| Compound | Space group | measured | Method | Formation energy [eV per atom] |
|---|---|---|---|---|
| BaSrNBr | P2/m, monoclinic | - | PET-OMAD-S (machine-learned potential) | -1.34 |
| InGaTe2 | P4/mmm | - | DFT (PBEsol) | -0.24 |
| BaMg2Sb2 | P-3m1, trigonal | - | DFT (PBEsol) | -0.78 |
| δ-TiH2 | - | formation enthalpy -144 kJ/mol (cubic, 298 K) | rev-vdW-DF2 | -0.52 |
| Al2NP | P-4m2, tetragonal | - | DFT (PBEsol) | -0.76 |
| NaCl-type HfB | - | HfB (phase not stated): formation enthalpy -47 kcal/mol (298 K) | PET-OMAD-S (machine-learned potential) | -0.43 |
| Zr2TiN3 | P-3m1, trigonal | - | r2SCAN meta-GGA | -1.90 |
| Li2CGe | P63/mmc | - | DFT (PBEsol) | 0.75 |
| AlCu | P4/nmm | AlCu (C2/m): formation enthalpy -9.5 kcal/mol (298 K) | DFT-LDA | -0.16 |
| AlCu3 | P-6m2 | AlCu3 (phase not stated): formation enthalpy -0.182 eV/atom (298 K) | PET-OMat-S (machine-learned potential) | -0.05 |
| TaIrRh2 | P4/mmm, tetragonal | - | DFT (PBEsol) | -0.65 |
| AgCu2Ge | Fm-3m | - | MS2 | 0.08 |
| Ca2PI | R-3m, rhombohedral | - | PET-OMAD-S (machine-learned potential) | -1.50 |
| sphalerite ZnTe | - | formation enthalpy -28.1 kcal/mol, or -0.609 eV/atom (298 K) | DFT (PBEsol) | -0.39 |
| CaGa2 | P6_3/mmc, hexagonal | formation enthalpy -116 kJ/mol (give or take 0.05, at 298 K, by liquid-gallium solution calorimetry) | MACE-MPA-0 (machine-learned potential) | -0.53 |
| ZrPdSi | F-43m | - | PET-OMAD-S (machine-learned potential) | -0.81 |